DFT results

| formula | symmetry | case | expt. | theory | remark | result |
|---|---|---|---|---|---|---|
| NbO4Y(001) surface | P2/c | slab thickness = 10.5 Å | bulk NbO4Y (C2/c): band gap 4.1 eV (powder, absorption edge and luminescence excitation) | DFT (r2SCAN) | - | theoretical lowest direct band-gap energy E_dir 4.027 eV |
| GeNiPtSi | Pmc2_1 | - | - | DFT-PBEsol | - | enthalpy of formation -0.5 eV atom⁻¹ |
| ordered Hf0.5Ti0.5C | R-3m | neutral Ti-on-Hf antisite defect, 28-atom simulation cell | - | r2SCAN+rVV10 | - | near-Fermi-level density of states (DOS, window half-width ≈ 0.4 eV) 0.137 states/eV per atom |
| AlAs(110) surface | - | slab thickness = 18.2 Å | - | PW91 | - | surface energy σ 0.7 J m⁻² |
| Ag3As2Ca3P | P3 | neutral As monovacancy (next to 3 Ag and 6 Ca), 27-atom cell, μi = μi(pure element) | - | PET-OMat-S (machine-learned potential) | - | formation energy E_f 3.0 eV |
| CoPdSi2(001) surface | P2_1 | slab thickness = 4.6 Å | - | PET-OMat-S (machine-learned potential) | - | surface energy σ 0.9 J m⁻² |
| C2CrNb(11-20) surface | P-6m2 | slab thickness = 4.4 Å | - | DFT (r2SCAN) | doubtful | near-Fermi-level density of states (DOS, window half-width ≈ 0.2 eV) 1.043 states/eV per atom |
| CoFe4Ni2(0001) surface | R-3m | slab thickness = 5.7 Å | - | PET-OMat-S (machine-learned potential) | - | surface energy σ 2.2 J m⁻² |
| Cd6SSe5 | P3m1 | neutral S-on-Se antisite defect (site 3 of 5), 36-atom cell, μi = μi(pure element) | - | DFT-PBEsol | - | formation energy E_f -0.1 eV |
| β-RuP4 | P-1 | (001) surface, 11.7 Å film | - | DFT-PBEsol | - | ionisation energy 5.0 eV |
| Al2Se3 | Cc | neutral interstitial He, supercell size: 30 atoms, chemical potential limit: Se-rich | - | PET-OMat-S (machine-learned potential) | - | formation energy E_f 0.5 eV |
| Fe2HfO6Sr | R3 | - | - | BLYP | - | largest local spin magnetic moment μ_spin 3.666 μ_B |
| TlAlSSe | R3m | (11-20) surface, 5.5 Å film | - | DFT-PBE | - | ionisation energy 5.4 eV |
| BaSb2O6 | P-31m | neutral O vacancy, 27-atom cell | - | DFT-PBEsol | - | avg. 1NN radial relaxation around the defect (+ outward, − inward) -0.054 Å; largest atomic shift in the host crystal 0.206 Å |
| ordered CdS0.5Se0.5(11-20) surface | P3m1 | slab thickness = 6.4 Å | - | PBE+D3(BJ) | - | theoretical lowest direct band-gap energy E_dir 2.014 eV |
| CsCl | - | (110) film, about 14 Å thick | - | DFT (LDA) | - | CBM depth below vacuum 0.4 eV |